- rhombohedral Ni2P2S3Se3 (space group #146): r2SCAN+rVV10 maximum atom-resolved spin moment 1.321 Bohr magnetons
- tetragonal MnSb2Sr (space group #119), at a pressure of 8 GPa: rev-vdW-DF2+U maximum atom-resolved spin moment 4.252 Bohr magnetons [experiment: MnSb2Sr (orthorhombic Pnma) at ambient pressure: ordered moment 3.8 μB (for Mn, neutron diffraction)]
- rhombohedral As2CaMn2O8 (space group #148): PBE+U maximum atom-resolved spin moment 4.650 Bohr magnetons
- hexagonal GdInPb (space group #194), lattice fixed to that of GdAgPb: DFT-PBE maximum atom-resolved spin moment 6.738 Bohr magnetons
- orthorhombic MnS (space group #36): DFT (LDA) maximum atom-resolved spin moment 3.706 Bohr magnetons [experiment: MnS (Fm-3m): ordered moment 4.54 μB (powder, for Mn, 4.2 K, neutron diffraction)]
- tetragonal O3PbV, spins antiparallel between neighbouring (100) planes: DFT-r2SCAN maximum atom-resolved spin moment 0.977 Bohr magnetons
- orthorhombic MnSe (space group #26): revPBE maximum atom-resolved spin moment 3.849 Bohr magnetons
- orthorhombic CoNaO2 (space group #59): DFT-r2SCAN (remark: doubtful) maximum atom-resolved spin moment 0.796 Bohr magnetons
- TiCoCl6 (space group R3): DFT (LDA) maximum atom-resolved spin moment 2.305 Bohr magnetons
- orthorhombic F7MnNa2Y (space group #74): PBE+U maximum atom-resolved spin moment 4.660 Bohr magnetons
- rhombohedral CrFeO3 (space group #155), +2.25% (11-20) biaxial strain: DFT-PBE maximum atom-resolved spin moment 3.482 Bohr magnetons, ΔE vs. the undeformed cell 9.297 meV per atom, average in-plane stress (tensile positive) 6.668 GPa
- Na6CoO4 (space group P42/nmc): DFT-r2SCAN maximum atom-resolved spin moment 2.620 Bohr magnetons